{"formula": "rhombohedral YAlO3", "sg": "R-3c", "xc": "r2SCAN", "volume per atom [Å^3/atom]": 10, "lab value": "YAlO3 (P63/mmc): volume = 12.34 Å³/atom (diffraction)"}
{"formula": "orthorhombic PtPdNiSi6", "sg": "Imm2", "xc": "optB88-vdW", "volume per atom [Å^3/atom]": 16}
{"formula": "orthorhombic Ge2SnSiO8", "sg": "Pmmm", "xc": "SevenNet-0 (machine-learned potential)", "Voigt–Reuss–Hill shear modulus [GPa]": 113.5, "Young's modulus E in the Hill approximation [GPa]": 289.6, "Poisson's ratio νH in the Hill approximation": 0.276, "aggregate compressional wave velocity VP [km s⁻¹]": 7.972, "isotropic aggregate VS [km s⁻¹]": 4.433, "Debye characteristic temperature from elastic data [K]": 680.8}
{"formula": "AlSb", "xc": "PBEsol", "compression modulus [GPa]": 54, "lab value": "bulk modulus = 58.2 GPa"}
{"formula": "rhombohedral CuNbO3", "sg": "R3c", "xc": "PBE", "remark": "doubtful", "harmonic mean of the directional hole effective masses [m_e]": 2.412}
{"formula": "orthorhombic Sn2GeSiO8", "sg": "Cmmm", "xc": "LAK", "CBM effective mass [m_e]": 0.26}
{"formula": "InGaAsSb", "sg": "P3m1", "case": "at 1.5 GPa", "xc": "PBEsol", "volume per atom [Å^3/atom]": 28}
{"formula": "WZrSe4", "sg": "Pmn21", "xc": "LDA", "density of electronic states g(E) within roughly 0.4 eV on either side of the Fermi level [states/eV per atom]": 0.531}